First-principles data

Fe3CoPdNi(010) slab in Amm2, t_film = 3.6 Å by DFT (PBEsol) → electronic DOS in a window of about ±0.2 eV centered on the Fermi energy 1.089 states/eV per atom, spin polarisation near the Fermi level -63.99 %, maximum spin magnetic moment on a single atom 2.908 μ_B
CeFeSi, thin (100)-oriented layer, thickness: approx. 8 Å, indexing: ordered cell, substitution: Al for outermost Si by DFT (PBEsol) → electronic DOS in a window of about ±0.2 eV centered on the Fermi energy 1.331 states/eV per atom
beta-tin Si(110) slab, t_film = 11.8 Å by DFT (PBEsol) → electronic DOS in a window of about ±0.2 eV centered on the Fermi energy 0.430 states/eV per atom
PdNiGeSi(001) slab in P2_1/m, t_film = 12.0 Å by DFT (PBE) → electronic DOS in a window of about ±0.2 eV centered on the Fermi energy 0.388 states/eV per atom
C49-TiSi2(001) slab, t_film = 8.9 Å by DFT (LDA) → electronic DOS in a window of about ±0.2 eV centered on the Fermi energy 0.369 states/eV per atom
YIn3, thin (111)-oriented layer, ca. 10 Å thick by DFT (PBEsol) (remark: doubtful) → electronic DOS in a window of about ±0.2 eV centered on the Fermi energy 0.483 states/eV per atom
rhombohedral Sb in R-3m, (0001) surface, 7.4 Å film by DFT (PBEsol) (remark: doubtful) → electronic DOS in a window of about ±0.2 eV centered on the Fermi energy 0.101 states/eV per atom
FeNi in P-6m2 by vdW-DF-C09 → electronic DOS in a window of about ±0.2 eV centered on the Fermi energy 0.878 states/eV per atom, Fermi velocity averaged over the Fermi surface 3.347 10⁵ m/s, spin polarisation near the Fermi level -53.56 %, maximum spin magnetic moment on a single atom 2.507 μ_B; vs experimental value: FeNi (alloy, Fm-3m): ordered moment 2.6 μB (for Fe, neutron diffuse scattering)
TiGeSi(010) slab in Imm2, t_film = 7.0 Å by DFT (PBE) → electronic DOS in a window of about ±0.2 eV centered on the Fermi energy 0.587 states/eV per atom
NbMoSe4 in Pmma, freestanding sheet, 1 ML by DFT (LDA) → electronic DOS in a window of about ±0.2 eV centered on the Fermi energy 0.689 states/eV per atom
RuPt in P-6m2, (11-20) surface, 5.5 Å film by r²SCAN+rVV10 → electronic DOS in a window of about ±0.2 eV centered on the Fermi energy 1.602 states/eV per atom
half-Heusler LuPtBi in F-43m, (110) surface, 4.6 Å film by DFT (PBE) (remark: doubtful) → electronic DOS in a window of about ±0.2 eV centered on the Fermi energy 0.183 states/eV per atom
orthorhombic NiGe(100) slab in Pnma, t_film = 5.3 Å by DFT (PBEsol) → electronic DOS in a window of about ±0.2 eV centered on the Fermi energy 0.523 states/eV per atom
ordered W0.6Mo0.4 in Fmmm by DFT (r2SCAN) → electronic DOS in a window of about ±0.2 eV centered on the Fermi energy 0.482 states/eV per atom
tetragonal WSi2(001) slab in I4/mmm, t_film = 3.9 Å by DFT (PBE) → electronic DOS in a window of about ±0.2 eV centered on the Fermi energy 1.087 states/eV per atom
TiPtSi2(010) slab in Pmc2_1, t_film = 19.9 Å by optB86b-vdW → electronic DOS in a window of about ±0.2 eV centered on the Fermi energy 0.572 states/eV per atom
CuScAsCl in R3m, freestanding sheet, 1 ML by DFT (r2SCAN) → electronic DOS in a window of about ±0.2 eV centered on the Fermi energy 0.914 states/eV per atom
BaSrCuO3(100) slab in Pmmn, t_film = 3.7 Å by DFT (PBE) → electronic DOS in a window of about ±0.2 eV centered on the Fermi energy 0.352 states/eV per atom, spin polarisation near the Fermi level 30.14 %
Al2Cu(110) slab in Immm, t_film = 11.3 Å by DFT (PBE) → electronic DOS in a window of about ±0.2 eV centered on the Fermi energy 0.361 states/eV per atom
CoTi, (110) film, about 8 Å thick by DFT (PBE) → electronic DOS in a window of about ±0.2 eV centered on the Fermi energy 0.840 states/eV per atom, spin polarisation near the Fermi level 21.22 %, maximum spin magnetic moment on a single atom 0.640 μ_B
rock-salt ScS(001) slab, t_film = 12.9 Å by DFT (LDA) → electronic DOS in a window of about ±0.2 eV centered on the Fermi energy 0.523 states/eV per atom
ZrRuP(001) slab in Pnma, t_film = 14.6 Å by r²SCAN+rVV10 → electronic DOS in a window of about ±0.2 eV centered on the Fermi energy 0.687 states/eV per atom
CoNiGeSi3(11-20) slab in R3m, t_film = 3.9 Å by DFT (PBE) → electronic DOS in a window of about ±0.2 eV centered on the Fermi energy 0.526 states/eV per atom
PdNiSi2 in Pmn21, (010) surface, 5.4 Å film by DFT (PBE) → electronic DOS in a window of about ±0.2 eV centered on the Fermi energy 0.688 states/eV per atom
AuCu3Sn4 in P-3m1 by DFT (PBEsol) → electronic DOS in a window of about ±0.2 eV centered on the Fermi energy 0.322 states/eV per atom
fcc Cu(110) slab, t_film = 18.9 Å by DFT (LDA) → electronic DOS in a window of about ±0.2 eV centered on the Fermi energy 0.292 states/eV per atom
WGeSi in Fmm2, (010) surface, 20.9 Å film by DFT (r2SCAN) → electronic DOS in a window of about ±0.2 eV centered on the Fermi energy 0.400 states/eV per atom
NaTl-type LiZn(111) slab in Fd-3m, t_film = 14.0 Å by DFT (r2SCAN) (remark: doubtful) → electronic DOS in a window of about ±0.2 eV centered on the Fermi energy 0.328 states/eV per atom
NbW in P21/m by DFT (PBE) → electronic DOS in a window of about ±0.2 eV centered on the Fermi energy 0.675 states/eV per atom
V(311) slab in Im-3m, t_film = 4.1 Å by DFT (PBE) → electronic DOS in a window of about ±0.2 eV centered on the Fermi energy 1.479 states/eV per atom
Zr2Ni in I4/mcm, (101) surface, 4.0 Å film by DFT (PBE) → electronic DOS in a window of about ±0.2 eV centered on the Fermi energy 1.197 states/eV per atom
AgAl in R-3m, (11-20) surface, 8.7 Å film by DFT (PBE) → electronic DOS in a window of about ±0.2 eV centered on the Fermi energy 0.412 states/eV per atom